Simulation summary

Q: What does rSCAN give for MgKSb [P4/nmm] (-4.5% biaxial strain in the (001) plane, other dimensions held)?
A: The total energy per atom referenced to zero strain is 29.90 meV/atom and the average in-plane normal stress (+ tensile, − compressive) is -3.655 GPa.

Task: estimate the rev-vdW-DF2 result for SnAl2CdO6 [P-3m1].
Answer: formation energy -2.20 eV atom⁻¹

Q: What does rev-vdW-DF2 give for AlP [P6_3/mmc]?
A: The lowest ω_opt(Γ) (< 0 if imaginary) is -124.6 cm-1.

Q: What does SevenNet-0 (machine-learned potential) give for In3AlO6 [R3] (R3 order with 50% unlike pairs)?
A: The volume is 12.0 Å^3/atom.

Task: estimate the r2SCAN result for Sc3C2I [P-3m1].
Answer: ρ 4.618 g/cm³, avg. NN distance rNN 2.438 Å, unit-cell edge length a 3.509 Å, cell length c 9.637 Å and average I-site bond length (6 nearest neighbors) 3.138 Å

Task: estimate the PBEsol result for LaAs3O8 [Cm].
Answer: formation energy -1.65 eV atom⁻¹

Q: What does r2SCAN give for vacancy-ordered double perovskite SnCs2Cl6 (-1.2% biaxial strain in the (001) plane)?
A: The electron effective mass is 0.60 m_0.

Task: estimate the PBE result for a freestanding sheet of SnPbO2 (+2% uniaxial strain in its plane, at right angles to a shortest lattice vector, other dimensions held).
Answer: conduction band minimum below the vacuum level 2.26 eV

Q: What does LDA give for a freestanding sheet of GeSb2Se4 (remark: doubtful)?
A: The conduction band minimum below the vacuum level is 4.79 eV.

Task: estimate the PBEsol result for Al2SnO5 [Cmcm] (+1.6% biaxial strain in the (001) plane).
Answer: maximum first-shell bond length around tin 2.177 Å and strain along the (001) plane normal -1.441 %

Task: estimate the GFN1-xTB (tight binding) result for CoNi4Si10 [Immm] (+2% uniaxial strain along [001]).
Answer: total energy per atom referenced to zero strain -0.290 meV/atom and stress along the uniaxial loading direction (positive for tension) -0.898 GPa

Task: estimate the PET-OMAD-S (machine-learned potential) result for rock-salt InSb [Fm-3m].
Answer: volume 27.4 Å^3/atom
Measurements on InSb (F-43m) find a volume of 33.98 Å³/atom (diffraction).

Task: estimate the PBEsol+D3(BJ) result for NaO [Pm-3m].
Answer: DOS near EF (about ±0.4 eV) 1.099 states/eV per atom

Task: estimate the LDA result for Ba2NiCl4I2 [I4/mmm].
Answer: largest on-site spin moment 1.305 μ_B

Task: estimate the LDA result for TaNbSTe3 [P3m1].
Answer: DOS near EF (about ±0.2 eV) 1.085 states/eV per atom

Q: What does PBEsol give for ordered AlP0.75As0.25 [Amm2]?
A: The calculated minimum vertical band gap is 1.317 eV.